Simulation summary

DFT-LDA predicts that orthorhombic Ti2TaRh6Pt3 in Pmm2, orthorhombic has an atomic volume of 13.9 Å³/atom. MACE-MPA-0 (machine-learned potential) gives tetragonal NaLaTi2O6 in I-42m, tetragonal (under 2 GPa pressure) an atomic volume of 11.7 Å³/atom. rev-vdW-DF2 predicts that hexagonal CdZnSSe in P-6m2, hexagonal has an atomic volume of 26.2 Å³/atom. r2SCAN meta-GGA predicts that orthorhombic WNb in Cmmm, orthorhombic has an atomic volume of 16.8 Å³/atom. When Sn (I41/amd) is measured, the volume is 27.06 Å³/atom (298 K, diffraction). LAK gives BC8 Sn an atomic volume of 35.4 Å³/atom. r2SCAN meta-GGA gives rhombohedral Y2ScGaN4 in R-3m, rhombohedral (-1.5% uniaxial strain parallel to [1-100]) an atomic volume of 12.5 Å³/atom. PET-MAD-S 1.6 (machine-learned potential) gives orthorhombic GeHf2C2Sn in Imm2, orthorhombic an atomic volume of 19.1 Å³/atom. In the lab, InN (P63mc) shows a volume of 15.39 Å³/atom (diffraction). DFT-LDA predicts that rock-salt InN in Fm-3m, cubic has an atomic volume of 12.2 Å³/atom.